Simulation summary

| formula | symmetry | case | method | result | measured |
|---|---|---|---|---|---|
| Lu₆Hf₂V₅Re₃B₃₂ | Pm | - | hybrid DFT (HSE06) | calculated band gap 0.00 eV | - |
| (4 1 1) CsSb₂O₆ surface | Fd-3m | - | r2SCAN+rVV10 | surface energy 0.78 J/m^2 | - |
| Al₂Ge₂S₇ | Imm2 | - | hybrid DFT (HSE06) | calculated band gap 2.51 eV | - |
| Ra₂TiSi₂O₈ | P4bm | - | DFT (r2SCAN) | E_f -3.25 eV/atom | - |
| ThNiPb intermetallic | F-43m | - | DFT (r2SCAN) | E_f -0.57 eV/atom | - |
| NaIn₂N₂ (sodium indium nitride) | R-3m | (10-17)-oriented surface | r2SCAN+rVV10 | surface energy 0.94 J/m^2 | - |
| xenotime YPO4 | I41/amd | - | DFT (r2SCAN) | calculated band gap 6.58 eV | optical gap = 8.55 eV (powder, 7 K, exciton peak in VUV luminescence excitation spectrum) |
| SbTeI | Pnma | - | hybrid DFT (HSE06) | calculated smallest direct gap 1.59 eV | - |
| ordered Co₂Sn₁.₅Ge₁.₅Te₃ | R-3 | - | DFT (r2SCAN) | G 59 GPa; E-modulus 143 GPa | - |
| Cu₆Al₆Si₁₁P₂₀Se₄ | P1 | - | MPB, on r2SCAN with the gap of HSE06 | min. pitch of two adjacent waveguides operating at 1310 nm 1003 nm | - |
| YSc2Se3 | P-3m1 | - | DFT (r2SCAN) | volume per atom 21.5 Å3/atom | - |
| FeAlF₅ (iron aluminum fluoride) | C2/m | - | r2SCAN+U | calculated smallest direct gap 3.83 eV | - |
| Be3Si4CN6 | R3 | - | hybrid DFT (HSE06) | calculated band gap 4.37 eV | - |
| KNiO2 | C2/m | - | r2SCAN+U | volume per atom 17.2 Å3/atom | - |
| Ni9In7Ga2 | P6/mmm | - | phonons alone in PBEsol, at 300 K | electronic mean free path ℓ at T = 300 K 18.1 nm | - |
| Li₅Tl₂ intermetallic | R-3m | - | DFT (r2SCAN) | total magnetic moment per atom 0.00 μB/atom | - |
| Rh₃Sn₂Ge (rhodium tin germanide) | P-6 | - | DFT (r2SCAN) | volume per atom 18.4 Å3/atom | - |
| MgTe₇ (magnesium telluride) | C2 | - | DFT (r2SCAN) | G 7 GPa; E-modulus 19 GPa | - |
| Ba₃La₂Te₁₀ (barium lanthanum telluride) | I4/mmm | - | rev-vdW-DF2 | volume per atom 34.9 Å3/atom | - |
| (0 1 0) Bi(CO₃)F surface | Amm2 | - | r2SCAN+rVV10 | surface energy 0.55 J/m^2 | - |
| LuCu | Pm-3m | - | r2SCAN+rVV10, from the optical spectrum | Drude plasma frequency 5.75 eV | - |
| Cs5NiO2(O2)2 | P1 | - | Slack's formula on r2SCAN+U's elastic constants | phonon thermal conductivity at T = 300 K (Slack model) 0.2 W/mK | - |
| stannite Cu2ZnGeS4 | I-42m | - | DFT (r2SCAN) | volume per atom 18.5 Å3/atom | - |
| Mg₂₀CoO₂₁ (magnesium cobalt oxide) | P-3m1 | - | r2SCAN+U | E_f -2.96 eV/atom | - |
| MgCd₂P₂ (magnesium cadmium phosphide) | P-3m1 | - | r2SCAN+rVV10 | total magnetic moment per atom 0.00 μB/atom | - |
| ordered Sn₀.₃Ge₀.₅Si₀.₂O₂ | Cmm2 | - | DFT (r2SCAN) | mass per unit volume 6.20 g/cc; energy relative to competing phases 90 meV per atom; cohesive energy 5.16 eV/atom | - |
| (1 1 1) C15 HfMo₂ surface | - | - | DFT (r2SCAN) | surface energy 3.02 J/m^2 | - |
| BaAgBiSe₃ (barium silver bismuth selenide) | P2₁/m | - | r2SCAN+rVV10 with the gap of HSE06, with independent particles | extinction coefficient k of the film at 193 nm 1.76; n (film, λ = 193 nm) 1.34 | - |
| ScAlBr₄Cl₂ | C2 | - | TASK | TASK-calculated energy separation between the lowest direct gap and the fundamental gap 0.07 eV | - |
| wurtzite AlP | P63mc | - | time-dependent r2SCAN | main peak position of the TDDFT energy-loss function 16.8 eV | - |
| SrCuTeF | P4/nmm | - | r2SCAN+rVV10 | volume per atom 20.3 Å3/atom | - |
| LaNi₂CuZn₂ intermetallic | Cmmm | - | DFT-PBEsol | volume per atom 15.3 Å3/atom | - |